Computed values

With N12, we obtain for TaRuAu in I4mm a volume of 16 Å³ per atom.

With r²SCAN, we obtain for cubic Ti$_{6}$PdIn in Pm$\bar{3}$ a volume of 17 Å³ per atom.

With WC, we obtain for Sc6Al2CO in Fm-3m a volume of 17 Å³ per atom.

With PBEsol, we obtain for hexagonal RbKNaSb in P6$_{3}$mc a volume of 38 Å³ per atom.

With PBEsol, we obtain for cubic CsKS in F$\bar{4}$3m a volume of 38 Å³ per atom.

With HSE06, we obtain for monoclinic Ti$_{3}$NbAl$_{4}$ in Pm a volume of 16 Å³ per atom.

With LDA, we obtain for L12 CrPt$_{3}$ in Pm$\bar{3}$m ((001) plane strained biaxially by +0.75%) a volume of 14 Å³ per atom. In experiments on unstrained CrPt3 (Pm-3m), the volume is 14.52 Å³/atom (diffraction).

Calculations on monoclinic Mg$_{3}$Te$_{2}$S in Cc ((001) plane strained biaxially by +1.5%) with PET-MAD-S 1.6 (machine-learned potential) yield a volume of 30 Å³ per atom.